formula  symmetry  system  functional  remark  result  experiment
magnesium mercury zinc telluride (MgHgZn2Te4)  P-4m2, #115  -  DFT-r2SCAN  -  formation energy -0.58 eV atom⁻¹  -
rock salt PbSe  Fm-3m, #225  -  DFT-PBEsol  -  mean atomic volume 28.4 Å3/atom  volume 28.45 Å³/atom (120 K, diffraction)
S1 Se3 W2  P2_1/m, #11  -  DFT (LDA)  doubtful: it includes the strain energy of another functional's geometry  formation energy -0.71 eV atom⁻¹  -
S1 Se1 Sn1  -  ultrathin sheet  PET-OMAD-S (machine-learned potential)  -  formation energy -0.37 eV atom⁻¹  -
PdHgPb4 intermetallic  I422, #97  -2% uniaxial strain parallel to [001]  DFT-r2SCAN  -  DOS near EF (about ±0.2 eV) 0.393 states/eV per atom; energy difference ΔE with respect to the unstrained lattice 1.631 meV atom⁻¹; uniaxial tensile stress (negative in compression) -0.989 GPa  -
barium gold indium arsenide (BaAuInAs2)  P3m1, #156  -3% uniaxial strain parallel to [0001]  MACE-MPA-0 (machine-learned potential)  without LO-TO splitting  highest phonon wavenumber at q = 0 (without LO–TO splitting) 171 cm^-1  -
Al1 B1 N2  P3m1, #156  biaxial ε∥ = -4.5%, (0001) plane  DFT-PBEsol  -  mean atomic volume 7.6 Å3/atom  -
Fe3Ni2 intermetallic  P4/mmm, #123  biaxial ε∥ = -1.2%, (001) plane  DFT-PBE  -  mean atomic volume 11.3 Å3/atom  -
tungsten molybdenum oxide (WMoO6)  Pmm2, #25  biaxial ε∥ = -2%, (010) plane  mBJ  -  calculated minimum vertical band gap 1.376 eV  -
CoZn intermetallic  P-6m2, #187  biaxial ε∥ = +0.75%, (0001) plane  WC  -  DOS near EF (about ±0.2 eV) 1.140 states/eV per atom; ⟨vF⟩ 2.576 10⁵ m/s; spin polarization P close to the Fermi level -60.77 %; max. atomic spin moment ms 1.327 μ_B  -
Mo  -  +2.4% uniaxial strain parallel to [111]  DFT-PBE  -  DOS near EF (about ±0.2 eV) 0.631 states/eV per atom; ⟨vF⟩ 7.854 10⁵ m/s; energy difference ΔE with respect to the unstrained lattice 7.303 meV atom⁻¹; uniaxial tensile stress (negative in compression) 5.781 GPa  -
Pb3 S2 Se1  P3m1, #156  at p = 4 GPa  DFT-PBE  -  density 6.717 g/cm3; average nearest-neighbour interatomic distance 2.747 Å; avg. NN distance at the Pb site (4 neighbors) 2.836 Å  -
hexagonal-diamond Ge  -  biaxial ε∥ = -1%, (0001) plane  GFN1-xTB (tight binding)  -  energy difference ΔE with respect to the unstrained lattice 2.315 meV atom⁻¹; average in-plane normal stress (+ tensile, − compressive) -1.527 GPa  -
lanthanum titanium gallium sulfide (La2TiGaS6)  Fm-3m, #225  -  DFT-PBEsol  -  DOS near EF (about ±0.2 eV) 0.543 states/eV per atom  -
C4 Si5 Sn1  R3m, #160  at p = 3 GPa  GFN1-xTB (tight binding)  -  mean atomic volume 12.9 Å3/atom  -
Zn2InAl3 intermetallic  Fmm2, #42  -  DFT-PBEsol  -  calculated energy band gap 0.00 eV  -
willemite-II Si3N4  -  -  DFT-PBE  -  isotropic aggregate VP 11.50 km/s; transverse sound velocity vt of the polycrystalline aggregate 6.617 km/s; Debye temperature from elastic constants 1024 K  Si3N4 (phase not stated): longitudinal speed of sound 11 km/s (ceramic, 298 K, hot-pressed), transverse speed of sound 6204 m/s, or 6.204 km/s (ceramic), Debye temperature 1248 K
Sn3Ge7  R3m  -  PET-OMAD-S (machine-learned potential)  -  frequency of the lowest Γ-point optical mode (negative values denote imaginary frequencies) 31.85 cm^-1  -
copper gallium sulfide (CuGaS2)  Pmn2_1, #31  -  DFT-PBEsol  -  calculated energy band gap 0.00 eV  CuGaS2 (I-42d): band gap 2.43 eV
rubidium silver chromium fluoride (Rb2AgCrF6)  Fm-3m, #225  -  DFT-PBE  -  mean atomic volume 16.8 Å3/atom  -
Al5 Ga1 N5 P1  P3m1, #156  -  PET-OMAD-S (machine-learned potential)  -  C44 82.60 GPa; Poisson's ratio (Voigt–Reuss–Hill average) 0.278; Vickers hardness (empirical model) 12.80 GPa; isotropic aggregate VP 8.754 km/s; transverse sound velocity vt of the polycrystalline aggregate 4.857 km/s; Debye temperature from elastic constants 708.1 K  -
high quartz (SiO2)  -  at p = 4 GPa  DFT-PBE  -  calculated energy band gap 5.67 eV  SiO2 (phase not stated) at ambient pressure: band gap 9.0 eV (300 K)
CuPt-ordered In2PAs  -  +2% (0001) biaxial strain, out-of-plane dimension fixed  GFN1-xTB (tight binding)  without LO-TO splitting  highest phonon wavenumber at q = 0 (without LO–TO splitting) 308 cm^-1  -
MgMo4Al intermetallic  C2/m, #12  biaxial ε∥ = -1.2%, (001) plane  DFT-r2SCAN  -  maximum first-shell Mg–neighbour separation r_max 3.292 Å; lattice strain Δd/d0 of the (001) planes 1.140 %  -